DFT results

HAlO2 [Pmn21] by GW (G0W0@PBE) -> computed E_gap 8.83 eV
cubic V3W [Fm-3m, No. 225] by r2SCAN -> density of states within about 0.4 eV of the Fermi energy 1.308 states/eV per atom
GaScN2 [R3m] by PBEsol (remark: without LO-TO splitting) -> top zone-centre optical mode 640 cm^-1
layered LiCoO2, P = 3 GPa by WC -> mean atomic volume 7.9 A^3/atom [measured: LiCoO2 (R-3m) at ambient pressure: volume = 8.04 Å³/atom (298 K, diffraction)]